CdGe2ZnS4 (#99), under 3 GPa pressure; rev-vdW-DF2; density: 4.733 g/cm³; mean distance to the nearest neighbour: 2.509 Å; mean distance from the S site to its 4 nearest neighbours: 2.527 Å
Nb5Co4P4 (#87); PBE; lattice constant a: 9.958 Å; lattice constant c: 3.517 Å
Ge2CO6 (#5), biaxial ε∥ = +1.6%, (001) plane; PBEsol; energy relative to the unstrained cell: 1.847 meV/atom; mean in-plane stress, positive in tension: 1.807 GPa
HfMo3N4 (P2/m); PBE; volume: 10.5 Å³/atom
Fe2ZrSi2 (#139), biaxial ε∥ = +2.4%, (001) plane; PBE; volume: 14.2 Å³/atom
ZnGeN2 (R3m), -1.6% biaxial strain in the (0001) plane; LDA; lattice constant a: 3.107 Å; lattice constant c: 15.74 Å; density: 6.287 g/cm³; mean distance to the nearest neighbour: 1.848 Å; shortest distance from Ge to its first shell of neighbours: 1.764 Å; longest distance from Ge to its first shell of neighbours: 1.935 Å
SnSiO4 (Cmmm), on the lattice of GeSiO4; PBE; static dielectric constant: 10.4
BiSb3Te6, isolated sheet, +0.5% equibiaxial in-plane strain; PBEsol; calculated smallest direct gap: 0.910 eV
ThPdSn (#216); MACE-MPA-0 (machine-learned potential); volume: 26.3 Å³/atom
Sn2Si3 (R-3m); LDA; density of states within about 0.2 eV of the Fermi level: 0.102 states/eV per atom
Sr2HfZrO6 (#87); PBE (remark: doubtful: it includes the strain energy of another functional's geometry); formation energy: -3.33 eV/atom
BaTi2HfO6 (#123); PBE; volume: 12.1 Å³/atom
WTeO6 (#59); PBE (remark: doubtful: it includes the strain energy of another functional's geometry); formation energy: -1.11 eV/atom
BaAl2HfO6 (#155); PBE; calculated band gap: 3.21 eV
HfMoN (I-4m2); PET-OMAD-S (machine-learned potential); lowest optical phonon at the zone centre (negative if imaginary): 144.5 cm⁻¹
trilithium phosphate (#62); PBEsol (remark: doubtful); hole mass (harmonic mean over directions): 3.995 m_e
monoclinic zinc tungstate, -0.75% [100] uniaxial strain; LDA; volume: 10.5 Å³/atom [measured: unstrained ZnWO4 (P2/c): volume = 11.07 Å³/atom (293 K, diffraction)]
HgZn3Se2Te2 (#25), +1.5% strain along the [100] axis, no transverse cell relaxation; PBEsol (remark: doubtful: the gap is so narrow that the bands may be inverted); electron effective mass: 0.04 m_e
gamma-gallium(II) selenide (#160), biaxial ε∥ = +2.4%, (0001) plane; r2SCAN; electron effective mass: 0.12 m_e [measured: unstrained GaSe (phase not stated): electron mass = 0.5 m_e (in the basal plane, indirect-gap conduction band minimum)]
ordered In0.25Al0.75N (#156), biaxial ε∥ = -1.5%, (0001) plane; TASK; calculated band gap: 2.20 eV
Sn5SiGe6 (#157), [1-100]–[11-20] shear strain: +4.5%; PBEsol; energy relative to the unstrained cell: 5.872 meV/atom; shear stress: 1.495 GPa
BeCo (#221); PBE; volume: 8.8 Å³/atom [measured: volume = 8.85 Å³/atom (diffraction)]
Zn2SnGeO6 (#146), biaxial ε∥ = -4.5%, (0001) plane; GW (G0W0 from PBE); calculated band gap: 2.92 eV
TaRuCo2 (P4/mmm); SevenNet-0 (machine-learned potential); shear modulus (Hill average): 61.82 GPa; Young's modulus (Hill average): 170.1 GPa; elastic constant C11: 307.6 GPa; elastic constant C12: 208.8 GPa; elastic constant C13: 190.7 GPa; elastic constant C33: 272.9 GPa
ordered HgS0.8Se0.2 (#119); PET-OMAD-S (machine-learned potential); formation energy: -0.19 eV/atom
Nb2W5 (#12); MACE-MPA-0 (machine-learned potential) (remark: without LO-TO splitting); highest zone-center phonon: 261 cm-1
Pd2ScHg (#225); SevenNet-l3i5 (machine-learned potential); lowest optical phonon at the zone centre (negative if imaginary): 72.66 cm⁻¹
Mn4V2O9 (#165); r2SCAN; magnetic moment: 0.00 μB/atom
Hg3Cd4SeTe6 (#8); PET-MAD-S 1.6 (machine-learned potential); shear modulus (Hill average): 12.34 GPa; Young's modulus (Hill average): 33.52 GPa
Ge3Si3N8 (Pm), +1% uniaxial strain along [001]; PBEsol; calculated band gap: 3.12 eV
V5CN4 (#166), biaxial ε∥ = -2%, (11-20) plane; r2SCAN; lattice constant c: 34.89 Å; density: 6.320 g/cm³; mean distance to the nearest neighbour: 2.004 Å; shortest distance from N to its first shell of neighbours: 2.004 Å; longest distance from N to its first shell of neighbours: 2.110 Å; strain normal to the (11-20) plane: 1.663 %
heptascandium decachloride (#12), under biaxial strain of -1.5% in the (001) plane, other dimensions fixed; PBEsol; mean distance to the nearest neighbour: 2.497 Å; shortest distance from Sc to its first shell of neighbours: 2.417 Å; longest distance from Sc to its first shell of neighbours: 2.656 Å